Ir5Ta9O30 (space group C2)
functional: r2SCANh
remark: without LO-TO splitting
highest Γ-point phonon frequency: 862 1/cm

YMg(CN2)N (space group R3m)
functional: r²SCAN
remark: without LO-TO splitting
highest Γ-point phonon frequency: 2154 1/cm

InNbO₃ (space group No. 148)
functional: r2SCANh
remark: without LO-TO splitting
highest Γ-point phonon frequency: 774 1/cm

SrThP₂ (space group No. 166)
functional: r2SCAN+rVV10
remark: without LO-TO splitting
highest Γ-point phonon frequency: 284 1/cm

Lu4Be3O9 (space group P21/c)
functional: r2SCAN0
remark: without LO-TO splitting
highest Γ-point phonon frequency: 1179 1/cm

Sr₄BeAl₇O₃(BO₃)₈F (space group No. 146)
functional: r²SCAN
remark: without LO-TO splitting
highest Γ-point phonon frequency: 1410 1/cm

Rb₃ReO₅ (space group No. 2)
functional: r²SCAN
remark: without LO-TO splitting
highest Γ-point phonon frequency: 882 1/cm

ZnTiMoO6 (space group R3)
functional: r2SCANh
remark: without LO-TO splitting
highest Γ-point phonon frequency: 894 1/cm

beryllium telluride (space group No. 216)
functional: HSE06+D3
remark: without LO-TO splitting
highest Γ-point phonon frequency: 504 1/cm
measured: BeTe (F-43m): highest zone-centre phonon 461 cm⁻¹ (film, Raman scattering)

LiBa₄IrW₂O₁₂ (space group No. 123)
functional: r2SCAN+U
remark: without LO-TO splitting
highest Γ-point phonon frequency: 807 1/cm

MgGa₆Al₅Nb₃O₂₄ (space group No. 8)
functional: r²SCAN
remark: without LO-TO splitting
highest Γ-point phonon frequency: 862 1/cm

bismuth pyrotitanate (space group No. 9)
functional: r2SCANh
remark: without LO-TO splitting
highest Γ-point phonon frequency: 826 1/cm

Mg₂Ga₂(CN₂)₅ (space group No. 2)
functional: r2SCANh
remark: without LO-TO splitting
highest Γ-point phonon frequency: 2178 1/cm

ordered Sc₀.₅Al₀.₅N (space group No. 33)
functional: r²SCAN
remark: without LO-TO splitting
highest Γ-point phonon frequency: 745 1/cm

LiSrAsO₄ (space group No. 173)
functional: r²SCAN
remark: without LO-TO splitting
highest Γ-point phonon frequency: 909 1/cm

Bi4Sb2O9 (space group Aem2)
functional: r2SCAN+rVV10
remark: without LO-TO splitting
highest Γ-point phonon frequency: 698 1/cm

SrCa₅O₆ (space group No. 12)
functional: PBE0
remark: without LO-TO splitting
highest Γ-point phonon frequency: 482 1/cm

delta-tungstia
functional: r2SCANh
remark: without LO-TO splitting
highest Γ-point phonon frequency: 1098 1/cm

BaTaNbO₆ (space group No. 147)
functional: r2SCANh
remark: without LO-TO splitting
highest Γ-point phonon frequency: 802 1/cm

ordered ZnI₂.₅Cl₀.₅ (space group No. 15)
functional: r2SCANh
remark: without LO-TO splitting
highest Γ-point phonon frequency: 275 1/cm

CaBeB₂O₅ (space group No. 5)
functional: r²SCAN
remark: without LO-TO splitting
highest Γ-point phonon frequency: 1428 1/cm

Sr3Mn2O7 (space group I4/mmm)
functional: r²SCAN
remark: without LO-TO splitting
highest Γ-point phonon frequency: 651 1/cm

Ti₂PoO₆ (space group No. 62)
functional: r2SCANh
remark: without LO-TO splitting
highest Γ-point phonon frequency: 869 1/cm

Ca2CrVO6 (space group P21/c)
functional: r2SCAN+U
remark: without LO-TO splitting
highest Γ-point phonon frequency: 777 1/cm

Na₂Mg₂Al(PO₄)₃ (space group No. 5)
functional: r²SCAN
remark: without LO-TO splitting
highest Γ-point phonon frequency: 1173 1/cm

Rb3KBa4Ti4Nb4O24 (space group Cm)
functional: r²SCAN
remark: without LO-TO splitting
highest Γ-point phonon frequency: 829 1/cm

CsCuZnTiSe₄ (space group No. 3)
functional: HSEsol
remark: without LO-TO splitting
highest Γ-point phonon frequency: 368 1/cm

NaSbSe₂ (space group No. 227)
functional: r²SCAN
remark: without LO-TO splitting
highest Γ-point phonon frequency: 186 1/cm

LiCr(TeO₃)₂ (space group No. 143)
functional: r2SCAN+U
remark: without LO-TO splitting
highest Γ-point phonon frequency: 844 1/cm

CaSnTe2 (space group P4/mmm)
functional: r2SCAN+rVV10
remark: without LO-TO splitting
highest Γ-point phonon frequency: 171 1/cm

Rb₂ZrAs₂ (space group No. 72)
functional: r²SCAN
remark: without LO-TO splitting
highest Γ-point phonon frequency: 291 1/cm

LuAu₂ScSe₂S₂ (space group No. 26)
functional: r2SCANh
remark: without LO-TO splitting
highest Γ-point phonon frequency: 362 1/cm